Computed values

With HSE06, we obtain for Sb5O7I (space group P21/c) a calculated E_gap of 3.7 eV. In the lab, it shows an optical gap of 3.3 eV (2MC, single crystal, 298 K, optical absorption edge).
Calculations on rhombohedral CrSc₃O₆ (space group R3̄) with optB86b-vdW yield a lattice constant a of 8.771 Å and a length of lattice vector c of 10.202 Å. As measured, it has a = 8.82, c = 10.22 Å.
Calculations on ZnSeO3 (space group Pbca) with r2SCAN0 yield a calculated lowest direct bandgap of 6.96 eV.
Calculations on zircon-type ScPO₄ (space group I4₁/amd) with vdW-DF2 (remark: without LO-TO splitting) yield a maximum zone-center phonon frequency (no LO-TO splitting) of 982 cm-1.
Calculations on Pd (space group Fm-3m) with HSE06+D3 yield a cell volume per atom of 14 Å³/atom. In experiments on Pd (Fm-3m), the volume is 14.75 Å³/atom (diffraction).
With MS2, we obtain for monoclinic CuCdSe₂O₆ (space group P2₁/c) a lattice constant a of 7.486 Å, a unit-cell parameter b of 10.598 Å, a length of lattice vector c of 7.272 Å and an angle β between lattice vectors a and c of 93.87 deg.
With PET-OMATPES (a learned potential that was trained on r2SCAN), at its own relaxed structure and not DFT's, we obtain for tetragonal WOCl₄ (space group I4) a cell volume per atom of 26 Å³/atom. When it is measured, the volume is 23.94 Å³/atom (diffraction).
With r²SCAN, we obtain for monoclinic SrHI₃O₉ (space group P2₁/c) an energy of cohesion of 3.30 eV per atom.
With B3LYP, we obtain for delta-SnAu a lattice constant a of 4.473 Å and a length of lattice vector c of 5.752 Å. Experiment gives it a = 4.322, c = 5.523 Å (NiAs type, 298 K).
Calculations on BaMgF4 (space group Cmc21) with rev-vdW-DF2 yield a single-crystal elastic constant C33 of 95.9 GPa, a single-crystal elastic constant C44 of 23.0 GPa and a single-crystal elastic constant C66 of 31.3 GPa.
Calculations on scheelite-type MoBaO₄ with rVV10 yield a lattice constant a of 5.631 Å and a length of lattice vector c of 12.801 Å. Experimentally, it has a = 5.57, c = 12.79 Å (H0_4 type).
With BEEF-vdW, we obtain for tetragonal Cu₃Ba₂O₄Cl₂ (space group I4/mmm) a spin moment at the Cu site of 0.46 μB. Measurements on Cu3Ba2O4Cl2 (I4/mmm) find an ordered moment of 0.58 μB (for Cu, 5 K, neutron powder diffraction).
Calculations on SnNb2O6 (space group C2/c) with BEEF-vdW yield an enthalpy of formation of -2.4 eV per atom.
Calculations on tetragonal Mn₂BaP₂ (space group I4/mmm) with r2SCAN, Reuss's bound at 300 K yield an incompressibility of 52 GPa.
Calculations on Ni2TiIn (space group Fm-3m) with revPBE+D3 yield a spin moment at the Ni site of 0.00 μB and a spin moment at the Ti site of 0.00 μB.
With revPBE+D3, we obtain for tetragonal USi₂ a cell volume per atom of 17 Å³/atom. In experiments on it, the volume is 18.14 Å³/atom (diffraction).
Calculations on AgCs₂SbCl₆ double perovskite (cell and ions relaxed in r2SCAN+rVV10) with mTASK yield a calculated E_gap of 2.2 eV.
Calculations on L12 Rh₃Th with B3LYP yield a lattice constant a of 4.162 Å. Experiment gives it a = 4.148 Å (L1_2).
With r2SCANh, we obtain for spinel Cr₂FeO₄ a cell volume per atom of 10 Å³/atom. When it is measured, the volume is 10.50 Å³/atom (diffraction).
Calculations on rhombohedral Co₃Lu (space group R3̄m) with PBE0 yield a net magnetization of 1.2 μB/atom.
Calculations on orthorhombic ZrSrO₃ (space group Pnma) with HSE06+D3 yield a calculated E_gap of 5.4 eV.
With MS2, we obtain for B1 PrAs an enthalpy of formation of -1.6 eV per atom. Experimentally, it has a formation enthalpy of -73.4 kcal/mol (NaCl structure).
Calculations on orthorhombic SnGa₂GeS₆ (space group Fdd2) with r²SCAN yield an enthalpy of formation of -0.6 eV per atom.
Calculations on rhombohedral Fe₃Y (space group R3̄m) with RPBE yield a net magnetization of 1.5 μB/atom. In the lab, it shows a saturation moment per atom of 1.33 μB (2 K, SQUID magnetometry).